At the r²SCAN level, rhombohedral BaBiO3 shows a mean atomic volume of 17 A^3/atom. In experiments on it, the volume is 16.52 Å³/atom (diffraction).
At the HSE06 level, orthorhombic TlPS3 (Immm) shows a theoretical band gap of 2.7 eV.
According to HSEsol, orthorhombic ZrPt2 (Immm) (same cell size and shape as NbPt2) (remark: without LO-TO splitting) has an ω_max(Γ) of 220 cm^-1.
According to r²SCAN, rhombohedral TaNb3C3 (R3m) (remark: doubtful) has a resistivity ρ at 300 K of 93 μΩ·cm.
According to MS2, hexagonal ordered Cd0.5Mg0.5O (P6_3/mmc) has a mean atomic volume of 16 A^3/atom.
At the TASK level, tetragonal Rh2NiSb (I4/mmm) shows an average DOS within approximately ±0.2 eV of the Fermi level of 0.957 states/eV per atom, a mean Fermi speed of 2.979 10⁵ m/s, a spin polarisation near the Fermi level of -64.78 % and a maximum spin magnetic moment on a single atom of 0.664 μB.
At the SevenNet-0 (machine-learned potential) level, rhombohedral PdInO2 (R-3m) shows a C44 of 11.53 GPa, a ν_H of 0.414, an aggregate compressional wave velocity V_P of 4.761 km s⁻¹, an aggregate shear-wave velocity V_S of 1.825 km s⁻¹ and an elastic-constant Debye temperature T_D of 249.7 K.
At the M06 level, Ca2CuO2Cl (R-3m) shows a theoretical minimum vertical band gap of 5.286 eV.
According to PBEsol, tetragonal CsN3 (P4/mmm) has a C13 of 11.09 GPa, a C33 of 51.93 GPa, a C44 of 1.53 GPa and a ν_H of 0.368.
At the PBEsol level, ScInN2 (P3m1) shows a G_Hill of 46.79 GPa, a VRH-averaged elastic modulus E of 126.2 GPa, a C11 of 224.6 GPa, a C12 of 124.3 GPa and a C13 of 106.9 GPa.
According to PBEsol, rhombohedral CdCN2 (R-3m) has a G_Hill of 24.25 GPa, a VRH-averaged elastic modulus E of 67.21 GPa, a C11 of 119.9 GPa, a C12 of 61.43 GPa and a C13 of 81.76 GPa.
At the LDA level, orthorhombic Ta2Ni (Fmmm) shows an average DOS within approximately ±0.2 eV of the Fermi level of 0.786 states/eV per atom and a mean Fermi speed of 4.414 10⁵ m/s.
At the PBEsol level, BaMg2Cu2 (I4/mmm) (remark: without LO-TO splitting) shows an ω_max(Γ) of 249 cm^-1.
At the r²SCAN level, tetragonal YSc2Rh3 (P4/mmm) shows an isotropically averaged Drude plasma energy of 4.445 eV, an ω_p (basal plane) of 4.503 eV, a c-axis unscreened plasma energy of 4.326 eV, a directionally averaged resistivity–mean free path product of 16.82 10⁻¹⁶ Ω m², a product of resistivity and electron mean free path in the ab plane of 16.85 10⁻¹⁶ Ω m² and a ρλ along the c-axis of 16.74 10⁻¹⁶ Ω m².
According to HSE06+D3, GeIBr2 (C2/m) (at 2 GPa) (remark: without LO-TO splitting) has an ω_max(Γ) of 329 cm^-1.
At the PBEsol+DMFT level, IrPtNi2Ge2 (P4mm) shows a largest paramagnetic-state d-shell local moment at long times of 0.070 μB, a max. d-shell μ_inst of 0.976 μB and a quasiparticle mass renormalisation of 1.213.
At the GW (G₀W₀@r2SCAN) level, KZnSO4F (C2/c) shows a theoretical minimum vertical band gap of 7.385 eV.
At the BEEF-vdW level, monoclinic Be3ZnSeTe3 (Pm) shows an E_f of -0.4 eV/atom.
At the MS0 level, trigonal InGa5P4As2 (P3m1) shows a harmonic average of the effective mass of holes over crystal directions of 0.244 m_0.
At the PBEsol level, tetragonal HfZr2SiO8 (I-42m) shows a one-third of the trace of the high-frequency dielectric tensor of 4.940, a long-wavelength index of refraction (isotropic average) of 2.223 and an optical anisotropy Δn (n_e − n_o) of -0.083.
At the OFR2 level, trigonal Ge4SnC3 (P3m1) shows an E_f of 0.6 eV/atom.
According to LAK, Li2MgCdAs2 (P-4m2) (on the lattice of Li2MgCdP2) has a theoretical minimum vertical band gap of 2.143 eV.
According to AM05, trigonal FrRbAg2Te2 (P-3m1) (at p = 4.5 GPa) (remark: without LO-TO splitting) has an ω_max(Γ) of 165 cm^-1.
According to MS2, tetragonal BaCaAgAu2 (I-4m2) has an average DOS within approximately ±0.2 eV of the Fermi level of 0.465 states/eV per atom.